Calculated properties

Task: estimate the PBEsol result for tetragonal SiS2 (I-42d) (-3% uniaxial strain along [100]).
Answer: theoretical min. direct gap 2.878 eV

Q: What does PBE+D4 give for ordered CaCl1.5Br0.5 (P3m1)?
A: The theoretical min. direct gap is 5.305 eV.

Q: What does revPBE give for a sheet of InScSe2Te?
A: The theoretical min. direct gap is 0.939 eV.

Q: What does revPBE+D3(BJ) give for CdLa2Te4 (I-42d)?
A: The theoretical min. direct gap is 0.580 eV.

Task: estimate the GFN1-xTB (tight binding) result for ordered Ge0.5Si0.5C (P3m1) (+2% (0001) biaxial strain, out-of-plane dimension fixed).
Answer: theoretical min. direct gap 3.346 eV

Task: estimate the HSE06 result for SnO (Cmce).
Answer: theoretical min. direct gap 2.413 eV
In the lab, SnO (P4/nmm) shows a smallest direct gap of 2.5 eV.

Task: estimate the PBEsol result for Li6O2ClBr (P4/mmm) (-1% biaxial strain in the (001) plane).
Answer: theoretical min. direct gap 4.486 eV

Task: estimate the GW (G0W0@PBE) result for half-Heusler FeNbSb.
Answer: theoretical min. direct gap 0.752 eV

Q: What does PBEsol give for ordered In0.5Ga1.5O3 (R3)?
A: The theoretical min. direct gap is 2.246 eV.
In experiments on In0.5Ga1.5O3 (alloy, monoclinic beta-Ga2O3 type (dominant), C2/m), the band gap is 4.55 eV (film).

Task: estimate the PBE0@PBE result for monoclinic WCaSr2O6.
Answer: theoretical min. direct gap 5.764 eV
As measured, WCaSr2O6 (P21/c) has a band gap of 3.51 eV (double perovskite, powder, optical gap quoted from earlier work).

Q: What does GW (G0W0@PBE) give for zinc-blende AlSb (+1.5% [001] uniaxial strain)?
A: The theoretical min. direct gap is 2.255 eV.
Experiment gives unstrained AlSb (zincblende, F-43m) a smallest direct gap of 2.3 eV (295 K, critical point E0, electroreflectance).

Q: What does LDA give for TiZrSn2O6 (Pmm2)?
A: The theoretical min. direct gap is 1.441 eV.

Task: estimate the r2SCANh result for GaIn4Sb3As2 (Imm2).
Answer: theoretical min. direct gap 0.422 eV

Q: What does PBE give for PdPtRb4F12 (R-3m) (-2.4% (0001) biaxial strain)?
A: The theoretical min. direct gap is 1.544 eV.

Q: What does PW91 give for MgCaF4 (P4/mmm) (+1% (100) biaxial strain)?
A: The theoretical min. direct gap is 6.280 eV.

Task: estimate the PBEsol result for a sheet of GaN.
Answer: theoretical min. direct gap 2.501 eV

Q: What does HSE06@PBE give for 2H-SiC (P6_3mc) (+1.5% (0001) biaxial strain)?
A: The theoretical min. direct gap is 4.858 eV.
Experimentally, unstrained SiC (cubic, F-43m) has a smallest direct gap of 6.0 eV (300 K).

Q: What does r2SCAN give for K6SbBi (P-6m2)?
A: The theoretical min. direct gap is 0.539 eV.

Q: What does r2SCAN+rVV10 give for ordered Zr0.25Hf0.75O2 (Cmmm) (in the unit cell of ZrTi3O8)?
A: The theoretical min. direct gap is 4.733 eV.

Task: estimate the PBEsol result for HgZn3Te4 (Amm2) (-3% uniaxial strain along [010], other dimensions held).
Answer: theoretical min. direct gap 0.623 eV

Q: What does GW (G0W0@PBE) give for GaInPAs (P3m1) (-1% [0001] uniaxial strain)?
A: The theoretical min. direct gap is 0.585 eV.

Q: What does HSE06 give for B2NAs (P-4m2) (+1% (110) biaxial strain)?
A: The theoretical min. direct gap is 0.891 eV.

Q: What does PBE give for MgSeO4 (Cmcm) (-1.5% biaxial strain in the (001) plane)?
A: The theoretical min. direct gap is 3.131 eV.

Q: What does r2SCAN+rVV10 give for Zr2SrBaO6 (Amm2)?
A: The theoretical min. direct gap is 4.045 eV.